PBEsol gives Hf2VS2Se4 (space group P-3m1) (-1.6% uniaxial strain along [0001]) a calculated band gap Eg of 0.0 eV.
r²SCAN gives SrAu3Ga2 (space group P6/mmm) (remark: doubtful) a volume per atom of 21 Å3/atom.
LDA gives tetragonal Co15AgSn4 (space group P4/mmm) an electronic DOS in a window of about ±0.4 eV centered on the Fermi energy of 1.610 states/eV per atom, a spin polarization near the Fermi level of -62.75 % and a highest spin moment of any atom of 1.647 μB.
RPA@r2SCAN gives monoclinic CdZrSi2O7 (space group C2) a formation energy of -2.9 eV/atom.
r²SCAN gives ScNiLiAl (space group F-43m) a volume per atom of 15 Å3/atom.
r2SCAN+D3(BJ) gives CI3F (space group Pnma) (on the lattice of CBr3F) a mean distance to the closest neighbouring atom of 1.828 Å and an average I-site bond length (first coordination sphere) of 2.144 Å.
MGGAC gives Cr3Re4 (space group I4/mmm) (+1.5% shear strain between [100] and [001]) an electronic DOS in a window of about ±0.2 eV centered on the Fermi energy of 0.911 states/eV per atom.
Stillinger-Weber (force field) gives trigonal ordered Zn0.375Hg0.625Se0.5Te0.5 (space group P3m1) (Cm configuration, 50% heteroatomic pairs) a Debye temperature from elastic constants of 180.6 K.
PET-OMat-S (machine-learned potential) predicts that Sc3CuPd (space group P2/m) has a lowest zone-centre optic mode frequency (negative when imaginary) of 18.49 1/cm.
HSE06 gives monoclinic Al3B5N6Sb2 (space group Pm) (remark: doubtful: it includes the strain energy of another functional's geometry) a formation energy of -0.2 eV/atom.
HSE03 predicts that WRe4Al (space group F-43m) has a volume per atom of 16 Å3/atom.
PET-OMat-S (machine-learned potential) gives TiTa4Fe5 (space group P4/mmm) (-1.2% biaxial strain in the (001) plane) a strain energy of 3.516 meV/atom and a ⟨σ∥⟩ (tension positive) of -3.382 GPa.
r²SCAN gives orthorhombic Ca3Mn2CoRu3P6 (space group F222) an electronic DOS in a window of about ±0.4 eV centered on the Fermi energy of 0.516 states/eV per atom.
r²SCAN gives orthorhombic TiCr2NbO8 (space group C222) (at 6 GPa) a volume per atom of 11 Å3/atom.
r²SCAN gives monoclinic SrPb5Te6 (space group C2/m) ((001) plane strained biaxially by -1.5%) an electron effective mass of 0.17 m₀.
MACE-MPA-0 (machine-learned potential) gives Lu2Sc3Ga2N7 (space group I4mm) (remark: without LO-TO splitting) a highest optical phonon frequency at Γ of 655 1/cm.
Experimentally, unstrained As2Te3 (monoclinic, C2/m) has a band gap of 1.0 eV (0 K). r2SCAN+D3(BJ) gives beta-As2Te3 (space group R-3m) (+0.8% uniaxial strain along [0001]) a calculated band gap Eg of 0.3 eV.
r²SCAN predicts that tetragonal VAu (space group P4/mmm) (remark: doubtful) has a lattice parameter a of 2.724 Å, a lattice parameter c of 4.100 Å, a mean distance to the closest neighbouring atom of 2.724 Å and a shortest Au–neighbor distance in the first coordination shell of 2.724 Å.
HSE06 gives trigonal HfNbS4 (space group P-3m1) (+2.4% [1-100] uniaxial strain, lateral dimensions fixed) a calculated band gap Eg of 0.0 eV.
rev-vdW-DF2 gives trigonal GeBi4STe6 (space group P-3m1) a calculated direct band gap of 0.395 eV.
Experiment gives CO2 (Pa-3) at ambient pressure a volume of 14.82 Å³/atom (150 K, diffraction). LDA predicts that tetragonal CO2 (space group P42/mnm) (at 6 GPa) has a volume per atom of 10 Å3/atom.
When SrNbNO2 (alloy, I4/mcm) at ambient pressure is measured, the band gap is 1.9 eV (optical absorption edge). HSE06 predicts that orthorhombic SrNbNO2 (space group Ima2) (at 5 GPa) has a calculated band gap Eg of 2.5 eV.
HISS gives KBiF6 (space group R-3) a calculated direct band gap of 6.826 eV, an isotropic shear modulus μ (Hill approximation) of 5.70 GPa, a polycrystalline Young's modulus (Hill) of 14.81 GPa, an elastic constant C11 of 24.33 GPa, an elastic constant C12 of 12.10 GPa and an elastic constant C13 of 5.57 GPa.
PBEsol gives rhombohedral Co3PtCu (space group R3m) a formation energy of 0.1 eV/atom.
PET-OMAD-S (machine-learned potential) predicts that monoclinic ordered RuAs1.5P0.5 (space group Pm) ((001) plane strained biaxially by +1.2%) has a strain energy of 4.527 meV/atom and a ⟨σ∥⟩ (tension positive) of 3.728 GPa.
PET-OMat-S (machine-learned potential) gives CsPdO6Br (space group P312) (+1.5% biaxial strain in the (11-20) plane) a volume per atom of 17 Å3/atom.
r²SCAN predicts that Zr4AsSe5 (space group C2/m) (-1.2% biaxial strain in the (001) plane) has a lattice parameter a of 16.38 Å, a length of lattice vector b of 3.770 Å, a lattice parameter c of 7.747 Å, a ρ of 5.916 g/cm^3, a mean distance to the closest neighbouring atom of 2.668 Å and a shortest Zr–neighbor distance in the first coordination shell of 2.651 Å.
r²SCAN predicts that CdBe3S3Se (space group Pmm2) has a Debye temperature from elastic constants of 436.9 K.
PBEsol predicts that tetragonal Fe5Ga (space group P4/mmm) has a formation energy of 0.0 eV/atom.
MACE-MPA-0 (machine-learned potential) gives B19 TiPt (+4.5% [010] uniaxial strain) a strain energy of 19.25 meV/atom and a stress along the uniaxial loading direction (positive for tension) of 7.544 GPa.
r²SCAN predicts that Zr4TiS5 (space group C2/m) has an electronic DOS in a window of about ±0.2 eV centered on the Fermi energy of 0.538 states/eV per atom.
r²SCAN gives orthorhombic ordered Sr0.5Ca1.5IrAgN (space group Fmmm) a bulk modulus of 83 GPa.